According to MACE-MPA-0 (machine-learned potential), rhombohedral InAl4As2P3 (R3m, no. 160) has an atomic volume of 23 Å³/atom.
According to r2SCAN+rVV10, orthorhombic CsKLi4AsP (Pmm2, no. 25) has an atomic volume of 24 Å³/atom.
According to SevenNet-0 (machine-learned potential), hexagonal CuAg (P-6m2, no. 187) has an atomic volume of 15 Å³/atom.
According to PET-MAD-S 1.6 (machine-learned potential), Sn2Hg2ZnS5 (R3m) has an atomic volume of 27 Å³/atom.
According to PBEsol, tetragonal PtZn2 (I4/mmm, no. 139) has an atomic volume of 14 Å³/atom.
According to r2SCAN, tetragonal LaAgGa6 (P4/mmm, no. 123) has an atomic volume of 20 Å³/atom.
At the r2SCAN+D3(BJ) level, trigonal WReS3Se (P3m1, no. 156) shows an atomic volume of 18 Å³/atom.
At the HSE06 level, rhombohedral Be5STe4 (R3m, no. 160) ((10-10)-plane biaxial strain: +1%) shows an atomic volume of 21 Å³/atom.
According to BEEF-vdW, antiperovskite Sc3InN has an atomic volume of 18 Å³/atom. Experimentally, Sc3InN (Pm-3m) has a volume of 17.60 Å³/atom (diffraction).
According to OFR2, Ta2Ru2PtCo3 (C2/m) has an atomic volume of 13 Å³/atom.
At the vdW-DF3-opt1 level, monoclinic Ir2Bi2SeS (P21, no. 4) shows an atomic volume of 20 Å³/atom.
According to PBEsol, Mg5Zn (R32) has an atomic volume of 21 Å³/atom.
According to optB86b-vdW, PbSiGe6 (I-4) (+3% biaxial strain in the (001) plane) has an atomic volume of 26 Å³/atom.
According to r2SCAN-L, orthorhombic Be4Se3O (Amm2, no. 38) has an atomic volume of 15 Å³/atom.
According to r2SCAN, tetragonal MgZnO2 (P-4m2, no. 115) (at 5 gigapascals) has an atomic volume of 11 Å³/atom.
According to PET-OMAD-S+D3(BJ) (machine-learned potential), tetragonal AgIn3Sb2Te2 (P-4m2, no. 115) has an atomic volume of 33 Å³/atom.
According to HSE06, monoclinic PtAu2 (C2/m, no. 12) (uniaxial [100] strain of -1.2%) has an atomic volume of 17 Å³/atom.
At the HSE06 level, antiperovskite La3InO (uniaxial [110] strain of +1.5%) shows an atomic volume of 26 Å³/atom.
According to rMS-RPBEl, hexagonal Sc2Se (P63/mmc, no. 194) has an atomic volume of 23 Å³/atom.
At the PBEsol level, monoclinic Ba2Ga4Te5Se3 (Pm, no. 6) shows an atomic volume of 32 Å³/atom.
According to r2SCAN, cubic ZrRhAs (F-43m, no. 216) has an atomic volume of 19 Å³/atom.
At the PBEsol+U level, rhombohedral HgZnSe2 (R3m, no. 160) shows an atomic volume of 25 Å³/atom.
According to r2SCAN, tetragonal CdAg2TiS4 (I-4, no. 82) has an atomic volume of 23 Å³/atom.
According to r2SCAN+rVV10, monoclinic Se2S (C2, no. 5) ((010)-plane biaxial strain: +1%) (remark: doubtful: it relaxed to a cell whose proportions differ from the given one's by over 8%) has an atomic volume of 26 Å³/atom.
According to SevenNet-l3i5 (machine-learned potential), rhombohedral Sc2Ru3Ir (R-3m, no. 166) has an atomic volume of 17 Å³/atom.
At the HSE06 level, orthorhombic InSb (Cmcm, no. 63) ((010)-plane biaxial strain: +3.6%) shows an atomic volume of 29 Å³/atom. Experimentally, unstrained InSb (F-43m) has a volume of 34.12 Å³/atom (diffraction).
At the HSE06 level, trigonal Sn3Ge2Si3 (P3m1, no. 156) (at 1 gigapascals) shows an atomic volume of 26 Å³/atom.
According to LDA, monoclinic Ga2Al2AsSb3 (Cm, no. 8) has an atomic volume of 27 Å³/atom.
At the HSE06 level, GdPb3 (R-3m) shows an atomic volume of 29 Å³/atom. In the lab, GdPb3 (Pm-3m) shows a volume of 28.13 Å³/atom (diffraction).
According to LDA, orthorhombic Zn4S3Se (Pmm2, no. 25) has an atomic volume of 19 Å³/atom.
According to r2SCAN, tetragonal AgO (P42/mmc, no. 131) has an atomic volume of 14 Å³/atom. Measurements on AgO (C2/c) find a volume of 13.33 Å³/atom (diffraction).
According to PBEsol, orthorhombic Ca2TeF2 (Fmmm, no. 69) (remark: doubtful: it relaxed to a cell whose proportions differ from the given one's by over 8%) has an atomic volume of 19 Å³/atom.